Calculated properties

- orthorhombic CuGeO3: hybrid DFT (HSE06) computed minimum direct band gap 3.87 eV; vs experimental value: CuGeO3 (dehydrated dioptase type, R-3): band gap = 3.47 eV (powder, 300 K, UV-VIS reflectance)
- Sc5ZrN4 [P2/m]: r2SCAN+rVV10 formation energy -1.79 eV per atom
- LiAl(CO3)2 [R-3]: r2SCAN+rVV10 mass density 3.01 g/cc, E_hull (compound itself excluded from the hull) -65 meV/atom, E_coh 5.92 eV per atom
- rhombohedral LuScN2 [R-3m]: hybrid DFT (HSE06) computed band gap 0.84 eV
- monoclinic Ra2AuI3 [P21/m]: hybrid DFT (HSE06) computed band gap 1.95 eV
- rhombohedral Ni2ZnGe3(11-23) surface [R3m], NM calculation: DFT (r2SCAN) surface energy per unit area 1.15 J m-2
- TiSi35C36 [P3m1]: HSE06+D3 computed band gap 3.02 eV
- tetragonal NbMoC(110) surface [P4/nmm], slab: large: RPBE H adsorption energy (RPBE) -0.83 eV, S adsorption energy (RPBE) -2.87 eV, difference in energy of adsorption (H minus S) at the GGA-RPBE level 2.04 eV
- MoS2 [P-62c]: rev-vdW-DF2 formation energy -0.95 eV per atom; vs experimental value: MoS2 (P63/mmc): formation enthalpy = -275 kJ/mol (298 K)
- rhombohedral CoGaS3 [R3m]: r2SCAN+rVV10 V/N 17.7 Å3/atom
- tetragonal ZnBe3Te4 [I-42m], H at an interstitial site (H_i): the study of a defect (r2SCAN+rVV10, against HSE06's band edges) defect formation enthalpy at mid-gap EF under the growth conditions most favourable to the defect 1.66 eV
- tetragonal CaIrSi(001) surface [P4/nmm]: DFT (r2SCAN) surface energy per unit area 0.51 J m-2
- tetragonal RbNaSr2Ir6Si6 [P4mm]: r2SCAN+rVV10 compression modulus 61 GPa
- rhombohedral Ca2BiI [R-3m]: r2SCAN+rVV10 modulus of rigidity 16 GPa, modulus of elasticity 41 GPa
- LiScIr4Si4 [P4/mmm]: DFT (PBEsol) compression modulus 173 GPa
- orthorhombic Rb2CuP [Pnma]: DFT (r2SCAN) net magnetic moment μ 0.00 μ_B/atom
- monoclinic Ti7N9 [C2/m]: DFT (r2SCAN) net magnetic moment μ 0.00 μ_B/atom
- tetragonal RuBe8Ge7P16 [P-4]: r2SCANh V/N 17.3 Å3/atom
- rhombohedral NaInS2 [R-3m]: HSE06+D3 V/N 19.8 Å3/atom; vs experimental value: volume = 20.76 Å³/atom (diffraction)
- triclinic AgSnF6 [P-1]: hybrid DFT (HSE06) computed minimum direct band gap 2.97 eV
- tetragonal ZrAs2(110) surface [I4/mcm]: DFT (r2SCAN) surface energy per unit area 1.18 J m-2
- hexagonal W2OsN [P-6m2]: DFT (PBEsol) formation energy -0.34 eV per atom
- tetragonal WCrSi [I4/mmm]: DFT (PBEsol) net magnetic moment μ 0.00 μ_B/atom
- triclinic LiTi7V7O24(SO4) [P1]: r2SCAN+U highest magnetic moment on any atom 1.56 Bohr magnetons, μ_0M_s 0.32 T, lowest energy among non-FM spin configurations, referenced to FM 1 meV per magnetic atom